First-principles data

When PtMg3 (space group No. 221) is calculated with GGA-PBEsol, the mean atomic volume is 17.5 Å3/atom. Measurements on PtMg3 (P63/mmc) find a volume of 18.87 Å³/atom (diffraction).
When Ba2Sr2AgAuO4F2 (space group No. 12) (4 + 4 superlattice) is calculated with SevenNet-l3i5 (machine-learned potential), the mean atomic volume is 21.7 Å3/atom.